compound  symmetry  case  theory  mean atomic volume [Å3/atom]  observed
kesterite-type copper magnesium tin sulfide  -  under biaxial strain of +3% in the (001) plane  PET-MAD-S 1.6 (machine-learned potential)  21  -
Si3GeSn2  Imm2  +1.6% uniaxial strain along [001]  GGA-PBEsol  25  -
ordered Ge2.5Si1.5C  R3m, No. 160  under biaxial strain of -3% in the (0001) plane  MACE-MPA-0 (machine-learned potential)  17  -
In6SbAs5  P3m1  -1% uniaxial strain along [0001]  GGA-PBE  30  -
ordered Mg0.5Zn0.5O  P3m1, No. 156  under biaxial strain of +1% in the (0001) plane  PW91  12  -
ordered LuSc0.5In0.5N2  I-4m2, No. 119  -  GGA-PBEsol  13  -
ordered InP0.25Sb0.75  Cm, No. 8  -  PET-MAD-S 1.6 (machine-learned potential)  32  -
ordered Mg0.5Cd0.25Zn0.25S  Pm, No. 6  under biaxial strain of +0.75% in the (010) plane  PET-OMAD-S (machine-learned potential)  22  -
ordered Co3As0.5P0.5  C2, No. 5  under biaxial strain of -0.5% in the (010) plane  GGA-PBEsol  11  -
La2CoAlO6  P4/mmm, No. 123  under biaxial strain of +1% in the (100) plane  GGA-PBE  11  -
silicon(IV) oxide  Fd-3m, No. 227  -  PET-OMat-S (machine-learned potential)  17  volume 15.04 Å³/atom (diffraction)
SrGeMoO6  P312, No. 149  under biaxial strain of -2.25% in the (11-20) plane  PET-OMAD-S+D3(BJ) (machine-learned potential)  13  -